According to PET-MAD-S 1.6 (machine-learned potential), ordered W₀.₅Mo₀.₅C (Pmm2, no. 25) has a volume per atom of 10.5 Å3/atom. According to LDA, Al₅Ta (R3̄c, no. 167) (uniaxial strain ∥ [0001]: +1.5%) has a volume per atom of 15.8 Å3/atom. At the PBE level, ordered AlTa₀.₅Nb₀.₅N₂O (P1, no. 1) (uniaxial strain ∥ [100]: -0.8%) shows a volume per atom of 16.5 Å3/atom. According to r2SCAN, Hg₂Cd₅SeTe₆ (Imm2, no. 44) ((001) plane strained biaxially by +3%) has a volume per atom of 34.9 Å3/atom. According to PET-MAD-S 1.6 (machine-learned potential), BaPt5 (P6/mmm) (+0.5% biaxial strain in the (11-20) plane) has a volume per atom of 19.4 Å3/atom. According to rev-vdW-DF2, TiWS₂Se₂ (P3m1, no. 156) (P = 3 GPa) has a volume per atom of 18.6 Å3/atom. At the PET-OMAD-S (machine-learned potential) level, Ta₂Sc₃ (P3m1, no. 156) shows a volume per atom of 20.3 Å3/atom. According to PBE, ordered In₀.₂₅Ga₀.₂₅Al₀.₅N (P1, no. 1) has a volume per atom of 12.1 Å3/atom. At the r2SCAN+rVV10 level, ZrSe₂ (zirconium(IV) selenide) (P3̄m1, no. 164) (P = 3 GPa) shows a volume per atom of 23.9 Å3/atom. According to PET-OMat-S (machine-learned potential), ordered Sn₀.₅Ge₀.₅Se₀.₂₅Te₀.₇₅ (Cm, no. 8) (uniaxial strain ∥ [001]: -0.75%) has a volume per atom of 29.6 Å3/atom. At the PBEsol level, Ni₂MnCo₂Fe₅ (P4/mmm, no. 123) (uniaxial strain ∥ [100]: -1%) shows a volume per atom of 10.9 Å3/atom. At the PET-OMAD-S (machine-learned potential) level, ordered Mg₀.₅Zn₀.₅Te (R3m, no. 160) shows a volume per atom of 30.6 Å3/atom. According to PET-MAD-S 1.6 (machine-learned potential), RbTlTe (Pnma) has a volume per atom of 42.4 Å3/atom. According to SevenNet-0+D3(BJ) (machine-learned potential), Sb₂STe₂ (Cm, no. 8) (P = 3 GPa) has a volume per atom of 26.7 Å3/atom. According to PET-OMat-S (machine-learned potential), Al₅Ru₃Mo₃ (Cm, no. 8) ((001) plane strained biaxially by -2.4%) has a volume per atom of 14.6 Å3/atom. At the PBE level, Na4IrO4 (I4/m) (at 10 GPa) shows a volume per atom of 11.8 Å3/atom. At the PBEsol level, VW₄N₅ (I4/m, no. 87) (P = 4.5 GPa) shows a volume per atom of 9.8 Å3/atom. According to PET-OMAD-S (machine-learned potential), ordered GeTe₀.₂₅Se₀.₇₅ (R3m, no. 160) has a volume per atom of 23.5 Å3/atom. At the PBE+SOC level, Mn (elemental manganese) (Fm3̄m, no. 225) shows a volume per atom of 10.8 Å3/atom. In the lab, Mn (I-43m) shows a volume of 12.21 Å³/atom (298 K, diffraction). According to PET-OMat-S (machine-learned potential), CsHgSbSe3 (Cmc21) (+2% biaxial strain in the (100) plane) has a volume per atom of 35.3 Å3/atom. At the PBEsol level, AuAgPb3 (C2) (-1.5% uniaxial strain along [001]) shows a volume per atom of 25.1 Å3/atom. According to PET-MAD-S 1.6 (machine-learned potential), PdTiSi₂ (Pmn2₁, no. 31) (uniaxial strain ∥ [100]: +1%) has a volume per atom of 14.3 Å3/atom. According to WC, VTa₂ZrN₄ (Cmmm, no. 65) (P = 3 GPa) has a volume per atom of 10.3 Å3/atom. At the SevenNet-l3i5 (machine-learned potential) level, GeZrO4 (P21/m) (+2% uniaxial strain along [010]) shows a volume per atom of 12.2 Å3/atom. When unstrained GeZrO4 (I41/a) is measured, the volume is 10.41 Å³/atom (diffraction).